First-principles data

crystal	symmetry	case	experiment	theory	remark	result
ZnBiPTe	R-3m, rhombohedral	-1% (0001) biaxial strain	-	r²SCAN+D3(BJ)	-	strain-induced change in total energy 1.935 meV per atom; mean in-plane stress σ_∥ (positive = tensile) -1.181 GPa
CoRh₂MgC	P4/mmm, tetragonal	-	-	rev-vdW-DF2	-	magnetic moment 0.19 μB per atom
Pb₅SrTe₆	C2/m, monoclinic	+1.5% (001) biaxial strain	-	DFT (PBEsol)	-	average electron effective mass 0.18 m0
Hg₃Sn₃Se₅Te	P4mm, tetragonal	-	-	BLYP	-	N(E) within ~0.4 eV of E_F 0.288 states/eV per atom
hexagonal Mn3Sn	P63/mmc	-	-	BEEF-vdW	-	formation energy per atom 0.13 eV atom⁻¹
rock-salt InN	Fm-3m	at 1 GPa	InN (P63mc) at ambient pressure: volume = 15.39 Å³/atom (diffraction)	DFT (r2SCAN)	-	mean atomic volume 12.6 Å3/atom
Bi₄SSeTe₄	Cm, monoclinic	-	-	rVV10	-	mean atomic volume 33.3 Å3/atom
LiLa2NbO6	P21/c	-	-	DFT (PBEsol)	doubtful	directionally averaged hole effective mass (harmonic mean) 2.357 m0